DFT results

| Formula | Space group | System | Functional | Result | experiment |
|---|---|---|---|---|---|
| Pd-Ni-Sn compound PdNiSn | No. 129 | - | AM05 | softest optical mode frequency at q = 0 (negative if unstable) 52.66 cm^-1 | - |
| In₃Hg₃As₂PSe₃ | No. 8 | ε_biax = +3% in the (010) plane | PET-MAD-S 1.6 (machine-learned potential) | softest optical mode frequency at q = 0 (negative if unstable) 29.68 cm^-1 | - |
| wurtzite cadmium selenide | - | shear strain of +1.12% between the [11̄00] and [0001] directions | PBEsol | softest optical mode frequency at q = 0 (negative if unstable) 32.98 cm^-1; direction-averaged lattice contribution to the thermal conductivity at 300 K 7.218 W/m-K; phonon thermal conductivity along the c-axis at 300 K 7.615 W/m-K; orientation-averaged phonon thermal conductivity at 300 K for isotopically pure material 7.402 W/m-K | unstrained CdSe (P63mc): thermal conductivity = 9 W/(m K) (300 K, approximate); unstrained CdSe (hexagonal, P63mc): thermal conductivity = 6.9 W/(m K) (single crystal, along c) |
| Ge5Si3 | R3m | +2.4% uniaxial strain along [11-20], other dimensions held | PBEsol | softest optical mode frequency at q = 0 (negative if unstable) 56.61 cm^-1 | - |
| Sr-Mg-Cu-Ag compound SrMgCu₂Ag₂ | No. 164 | at the lattice parameters of SrMgCu₂Zn₂ | PET-OMAD-S (machine-learned potential) | softest optical mode frequency at q = 0 (negative if unstable) 56.01 cm^-1 | - |
| Sc₂AgAsSe₂ | No. 119 | - | r2SCAN | softest optical mode frequency at q = 0 (negative if unstable) 28.64 cm^-1; mean electronic dielectric constant ε_∞ 6.863; polarization-averaged long-wavelength refractive index 2.620 | - |
| IrPd | P4/mmm | - | PET-OMat-S (machine-learned potential) | softest optical mode frequency at q = 0 (negative if unstable) 153.8 cm^-1 | - |
| GaAl2PSb2 | P3m1 | - | PET-OMAD-S (machine-learned potential) | softest optical mode frequency at q = 0 (negative if unstable) 43.22 cm^-1; direction-averaged lattice contribution to the thermal conductivity at 300 K 15.28 W/m-K; κ_L perpendicular to c at 300 K 15.85 W/m-K; phonon thermal conductivity along the c-axis at 300 K 14.14 W/m-K; orientation-averaged phonon thermal conductivity at 300 K for isotopically pure material 15.51 W/m-K | - |
| Sr2AgO2Br | R-3m | - | PET-MAD-S 1.6 (machine-learned potential) | softest optical mode frequency at q = 0 (negative if unstable) 54.07 cm^-1; direction-averaged lattice contribution to the thermal conductivity at 300 K 4.487 W/m-K; κ_L perpendicular to c at 300 K 4.733 W/m-K; phonon thermal conductivity along the c-axis at 300 K 3.994 W/m-K; orientation-averaged phonon thermal conductivity at 300 K for isotopically pure material 4.532 W/m-K | - |
| Ba-Mg-Ag-Al compound BaMgAg₂Al₂ | No. 164 | - | PBEsol | softest optical mode frequency at q = 0 (negative if unstable) 66.47 cm^-1 | - |
| chalcopyrite zinc tin arsenide | No. 122 | - | r2SCAN | softest optical mode frequency at q = 0 (negative if unstable) 65.91 cm^-1 | - |
| V2MoTe6 | C2/m | -0.75% uniaxial strain along [010] | rVV10 | softest optical mode frequency at q = 0 (negative if unstable) 55.60 cm^-1 | - |
| CsAgPo | P4/nmm | +1% biaxial strain in the (001) plane | PET-MAD-S 1.6 (machine-learned potential) | softest optical mode frequency at q = 0 (negative if unstable) 17.41 cm^-1 | - |
| D022 VNi3 | I4/mmm | - | LDA | softest optical mode frequency at q = 0 (negative if unstable) 220.0 cm^-1 | - |
| ordered Hf₂Nb₂Al₀.₅In₀.₅ | No. 65 | - | PBEsol | softest optical mode frequency at q = 0 (negative if unstable) 65.27 cm^-1 | - |
| sodium barium arsenide (NaBaAs) | No. 216 | - | PBEsol | softest optical mode frequency at q = 0 (negative if unstable) 131.8 cm^-1; mean electronic dielectric constant ε_∞ 6.923; direction-averaged lattice contribution to the thermal conductivity at 300 K 2.092 W/m-K; orientation-averaged phonon thermal conductivity at 300 K for isotopically pure material 2.095 W/m-K; polarization-averaged long-wavelength refractive index 2.631; Δn (n_e − n_o) 0.000 | - |
| Sc-Ti-Zn compound Sc₂TiZn | No. 123 | - | PBEsol | softest optical mode frequency at q = 0 (negative if unstable) 145.3 cm^-1 | - |
| In₂C₃N₆ | No. 12 | +1.5% strain applied along the [100] axis | r2SCAN | softest optical mode frequency at q = 0 (negative if unstable) 40.57 cm^-1 | - |
| gadolinium scandium oxide (GdScO₂) | No. 166 | at a pressure of 12 GPa | PBEsol | softest optical mode frequency at q = 0 (negative if unstable) 123.9 cm^-1 | - |
| PdAgN2 | P63/mmc | - | MACE-MPA-0 (machine-learned potential) | softest optical mode frequency at q = 0 (negative if unstable) 46.09 cm^-1 | - |
| cesium thallium niobium selenide (CsTl₂NbSe₄) | No. 121 | - | PBEsol | softest optical mode frequency at q = 0 (negative if unstable) 21.85 cm^-1; mean electronic dielectric constant ε_∞ 6.747; polarization-averaged long-wavelength refractive index 2.598; Δn (n_e − n_o) -0.447 | - |
| Zr6WPt | I4/mmm | -2.4% uniaxial strain along [110] | PBEsol | softest optical mode frequency at q = 0 (negative if unstable) 98.54 cm^-1 | - |
| calcium thioaluminate | No. 97 | - | SG4 | softest optical mode frequency at q = 0 (negative if unstable) 76.03 cm^-1; mean electronic dielectric constant ε_∞ 5.324; polarization-averaged long-wavelength refractive index 2.307; Δn (n_e − n_o) 0.134 | - |
| titanium copper boride (TiCuB) | No. 63 | under biaxial strain of -2.25% in the (001) plane, other dimensions fixed | r2SCAN | softest optical mode frequency at q = 0 (negative if unstable) 196.8 cm^-1 | - |
| BiPTe₂S | No. 10 | - | r2SCAN+D3(BJ) | softest optical mode frequency at q = 0 (negative if unstable) -46.03 cm^-1 | - |
| ordered Al₀.₅In₀.₅O | No. 107 | uniaxial [110] strain of +2%, laterally clamped | PBEsol | softest optical mode frequency at q = 0 (negative if unstable) 193.7 cm^-1; mean electronic dielectric constant ε_∞ 4.881; polarization-averaged long-wavelength refractive index 2.209 | - |
| copper cadmium aluminum sulfide (CuCd₂AlS₄) | No. 82 | - | PET-OMAD-S (machine-learned potential) | softest optical mode frequency at q = 0 (negative if unstable) 62.01 cm^-1 | - |
| Nb-Cr-Mn compound Nb₂CrMn | No. 225 | - | MACE-MPA-0 (machine-learned potential) | softest optical mode frequency at q = 0 (negative if unstable) 215.7 cm^-1 | - |
| PbSn₄GeSi₂ | No. 8 | - | r2SCAN | softest optical mode frequency at q = 0 (negative if unstable) 23.90 cm^-1 | - |
| Sc-Pt compound Sc₃Pt₂ | No. 164 | - | PET-OMat-S (machine-learned potential) | softest optical mode frequency at q = 0 (negative if unstable) 89.10 cm^-1 | - |
| Cd5S3Te2 | I-4m2 | -0.75% uniaxial strain along [001] | PBEsol | softest optical mode frequency at q = 0 (negative if unstable) 27.11 cm^-1 | - |
| BaFBr | No. 62 | - | r2SCAN+D3(BJ) | softest optical mode frequency at q = 0 (negative if unstable) 15.46 cm^-1; mean electronic dielectric constant ε_∞ 2.631; polarization-averaged long-wavelength refractive index 1.622 | BaFBr (P4/nmm): refractive index = 1.724 (powder, at 589 nm, along c, grain immersion in white light) |